GGA-PBEsol gives Ta₄Cr₃ [P6/mmm] (ε_[0001] = +1.2%, uniaxial) a calculated band gap of 0.00 eV.
LDA gives La₂Fe₂Si₂C [C2/m] (remark: doubtful: it includes the strain energy of another functional's geometry) a formation energy per atom of -0.66 eV/atom.
GGA-PBEsol predicts that Ca₂TaNO₃ [Cmcm] (remark: doubtful) has a hole conductivity effective mass (directional harmonic mean) of 0.413 mₑ.
PET-OMAD-S (machine-learned potential) predicts that B-tantalum(V) oxide (external pressure of 9 GPa) has a volume of 11.1 Å³ per atom. As measured, Ta2O5 (Pmmm) at ambient pressure has a volume of 12.73 Å³/atom (diffraction).
LDA predicts that Sn3GeSe4 [Pm] has a formation energy per atom of -0.33 eV/atom.
GGA-PBEsol predicts that Cd₅SSe₄ [I-4m2] has a c13 of 47.68 GPa, a c33 of 64.79 GPa, a c44 of 22.87 GPa, a Voigt-Reuss-Hill Poisson ratio ν_VRH of 0.366, a longitudinal wave speed cL in a polycrystal of 3.686 km s⁻¹ and a vt (polycrystal) of 1.694 km s⁻¹.
mBEEF gives Ca4As2ClI [R-3m] an electron band mass of 0.52 mₑ.
MGGAC gives BaCaSn₃O₈ [Cm] a hole conductivity effective mass (directional harmonic mean) of 2.664 mₑ.
GGA-PBEsol predicts that AuGeTaO5 [C2/c] (remark: doubtful) has a hole conductivity effective mass (directional harmonic mean) of 2.302 mₑ.
OFR2 predicts that Mg₂Zn₃SSe₄ [R3m] has a calculated band gap of 1.83 eV.
HSE gives Hf₃ZrCN₃ [Pmm2] a calculated band gap of 0.00 eV.
r2SCAN+D3(BJ) gives silver(II) trifluoromethanesulfonate [P-1] a volume of 13.5 Å³ per atom. Experimentally, AgC2S2O6F6 (P-1) has a volume of 13.86 Å³/atom (293 K, diffraction).